Computed values

Within AMSET without the carriers' screening of phonons (r²SCAN's bands fitted to HSE06's, with spin-orbit coupling), Cu$_{2}$HgSiTe$_{4}$ (#31) is found to have a relative contribution of polar optical phonons to hole scattering in the pure crystal at 600 K of 94 %, a p-type power factor anisotropy at 600 K (AMSET, best-axis peak over worst-axis value at the same doping) of 1.1, a p-type PF_max (AMSET, best axis, 600 K) of 17.0 μW/(cm K²), a p-type conductivity at p = 10¹⁹ cm⁻³ and 600 K (AMSET) of 61 S/cm and a hole mobility at p = 10¹⁹ cm⁻³ and 600 K (AMSET) of 38 cm² V⁻¹ s⁻¹.
AgI (#186) was studied in HSE06 with spin-orbit coupling, where its minimum direct gap minus fundamental gap from HSE06 with spin-orbit coupling equals 0.00 eV and its HSE06 energy gap without minus with spin-orbit interaction equals 0.33 eV.
Within r²SCANh, of the electrons alone, at long wavelengths, LaAg$_{2}$Ti$_{2}$NbO$_{9}$ (#69) is found to have an optical index n of 2.442 and a birefringence Δn of 0.019.
Within HSE06 hybrid DFT, β-cristobalite-type GeO2 (I-42d) is found to have a volume per atom of 16.5 Å³/atom. Experiment gives GeO2 (P42/mnm) a volume of 9.26 Å³/atom (diffraction).
Within r²SCAN+U, NbV3O8 (Cm) is found to have a volume per atom of 12.2 Å³/atom.
Ga4SiAs4 (P31m) was studied in r2SCAN meta-GGA, where its ΔE$_{f}$ equals -0.36 eV/atom.
SmTm$_{9}$Bi$_{2}$Pt$_{2}$Sn$_{7}$Ge$_{2}$SiO$_{42}$ (#12) was studied in HSE06 hybrid DFT (remark: 4f levels left out), where its calculated bandgap energy equals 4.59 eV.
Within r2SCAN meta-GGA, GdSiBO$_{5}$ (#14) (temperature: 300) (remark: without scattering by spins) is found to have a lattice thermal conductivity along the most conductive direction at 300 K (BTE, r2SCAN) of 9.26 W/mK, a mean κ$_{lat}$ at 300 K with no phonon–isotope scattering (r2SCAN phonon BTE) of 8.42 W/mK, a κ$_{L}$ along a at 300 K (BTE, r2SCAN) of 7.61 W/mK, a lattice thermal cond. κ$_{latt}$ ∥ b (T = 300 K, r2SCAN, Boltzmann eq.) of 8.25 W/mK and a c-axis phonon thermal conductivity κ$_{ph}$ at T = 300 K (Boltzmann transport equation, r²SCAN meta-GGA) of 9.18 W/mK.
ZnSi$_{2}$C$_{2}$ (#166) was studied in r2SCAN meta-GGA, where its bulk modulus B$_{0}$ equals 163 GPa.
Within r²SCAN+rVV10, PbPo (#194) is found to have a ρ$_{calc}$ of 9.42 g/cm³, an E$_{hull}$ (compound itself excluded from the hull) of 33 meV/atom, a cohesive energy (E$_{coh}$) of 3.07 eV/atom and a density of states at the Fermi level of 0.04 per eV per atom. Experiment gives PbPo (halite, Fm-3m) a density of 9.6 g/cm³.
Fe$_{3}$Co$_{3}$Ni$_{2}$ (#47) was studied in r2SCAN meta-GGA, where its ρ$_{calc}$ equals 8.52 g/cm³, its E$_{hull}$ (compound itself excluded from the hull) equals 108 meV/atom, its cohesive energy (E$_{coh}$) equals 4.75 eV/atom and its density of states at the Fermi level equals 0.68 per eV per atom.
Within r2SCAN meta-GGA, Ta3SiO6 (R-3m) is found to have a bulk modulus B$_{0}$ of 164 GPa.
Within r2SCAN meta-GGA, GaNbO$_{4}$ (#13) is found to have a calculated bandgap energy of 3.59 eV.
Within Boltzmann equation in PET-MAD, on a structure that the potential relaxed and DFT didn't, YNb3O6 (P6322) (temperature: 300) is found to have an average phonon thermal conductivity at 300 K from Boltzmann transport with an ML potential of 22.71 W/mK, a lattice thermal conductivity along the most conductive direction at 300 K from the Boltzmann transport equation with a machine-learned potential of 27.44 W/mK, a lowest directional lattice thermal conductivity at 300 K from the Boltzmann transport equation with a machine-learning interatomic potential of 13.25 W/mK, a MLIP-based Boltzmann-transport lattice thermal conductivity anisotropy (highest/lowest direction) at 300 K of 2.07, an average isotopically pure lattice thermal conductivity at 300 K (BTE, machine-learning potential) of 22.73 W/mK and a mean ratio of phonon linewidth to phonon frequency at 300 K from the Boltzmann equation with MLIP force constants of 0.50 %.
Within r2SCAN meta-GGA, Zr$_{2}$O$_{3}$S (#129) is found to have a ΔE$_{f}$ of -3.23 eV/atom.
a FeNiSi$_{4}$(103) slab (#141) (spin-paired calculation) was studied in r2SCAN meta-GGA, where its work function equals 4.80 eV.
Within r2SCAN meta-GGA, InTh$_{4}$S$_{3}$ (#221) is found to have a ΔE$_{f}$ of -1.48 eV/atom.
Within the Boltzmann equation for a metal (r²SCAN, scaled by Ziman's formula, with PBEsol's spin-orbit correction), Hf$_{3}$InN (#63) (spin-orbit: if heavy) is found to have a phonon-limited resistivity at 77 K from the Ziman formula (r2SCAN, including any spin-orbit correction) of 5.48 micro-ohm cm.
Within r²SCAN+U+rVV10, Cu$_{2}$TiO$_{3}$ (#59) (remark: without LO-TO splitting) is found to have a highest phonon wavenumber at q = 0 (without LO–TO splitting) of 687 1/cm.
Within r²SCAN, quasi-harmonic to first order, La$_{6}$IrO$_{12}$ (#148) is found to have an average linear CTE at 300 K (r2SCAN) of 8.7 ×10⁻⁶ K⁻¹, a mean linear CTE (300–1000 K, r2SCAN) of 9.6 ×10⁻⁶ K⁻¹, a mode-averaged Grüneisen parameter at 300 K calculated with the r²SCAN functional of 1.54 and a r2SCAN thermal pressure coefficient at 300 K of 3.32 MPa/K.
Within r2SCAN meta-GGA, V$_{5}$O$_{4}$S (#194) is found to have a ρ$_{calc}$ of 5.39 g/cm³ and a cohesive energy (E$_{coh}$) of 5.72 eV/atom.
Na$_{2}$NiHfO$_{4}$ (#10) (transition: Néel) was studied in r²SCAN+U fit to orders, Monte Carlo, where its Néel temperature from energy mapping equals 11 K.
Within r²SCAN+rVV10, the (011) surface of Ge(TeO3)2 (P21/c) is found to have a VBM depth below vacuum of 6.75 eV.
a LiAlSiTe$_{4}$(211) slab (#82) was studied in r2SCAN meta-GGA, where its surface formation energy equals 0.48 J m⁻².
KMgCrO$_{4}$F (#33) was studied in r2SCAN meta-GGA, where its magnetic moment equals 0.00 Bohr magnetons per atom.
Li$_{2}$ZnAl$_{2}$(CN$_{2}$)$_{5}$ (#21) was studied in B3LYP, where its volume per atom equals 13.2 Å³/atom.
Within AMSET (on r²SCAN's bands), rosiaite-type CaSb$_{2}$O$_{6}$ (wavelength: 193, thickness: 2000, diameter: 80, bias: 5, gap: HSE06, bands: semilocal) is found to have a μ$_{n}$ (photodiode) of 68.4 cm² V⁻¹ s⁻¹ and a μ$_{h}$ (photodiode) of 1.6 cm² V⁻¹ s⁻¹.
Sn$_{8}$Si$_{4}$TeSe$_{5}$S$_{10}$ (#1) was studied in r²SCAN+rVV10, where its calculated bandgap energy equals 1.69 eV.
Y$_{2}$TeS$_{2}$ (#71) was studied in r2SCAN meta-GGA, where its magnetic moment equals 0.00 Bohr magnetons per atom.
Within HSE06, with r²SCAN's spin-orbit correction, CaPb$_{4}$Te$_{5}$ (#139) (wavelength: 850, thickness: 600, diameter: 5, bias: 1.2, gap: HSE06, bands: hse06) is found to have a calculated photodiode band gap of 0.48 eV.
Within a learned potential, quasi-harmonic to first order, on a structure that the potential relaxed and DFT didn't, HfSi$_{2}$ (#180) is found to have a MLIP-predicted c-axis CTE at 300 K of 9.5 ×10⁻⁶ K⁻¹. Experiment gives HfSi2 (Cmcm) a linear thermal expansion coefficient of 8.6 10⁻⁶/K (298 K).
Within r²SCAN+rVV10, cubic BaCl$_{2}$ (#225) is found to have a ρ$_{calc}$ of 3.57 g/cm³, an E$_{hull}$ (compound itself excluded from the hull) of 15 meV/atom and a cohesive energy (E$_{coh}$) of 4.63 eV/atom. In the lab, BaCl2 (Pnma) shows a cohesive energy of 1282 kJ/mol (298.15 K, enthalpy of atomisation at 298 K). In the lab, BaCl2 (orthorhombic, Pnma) shows a density of 3.86 g/cm³ (298 K).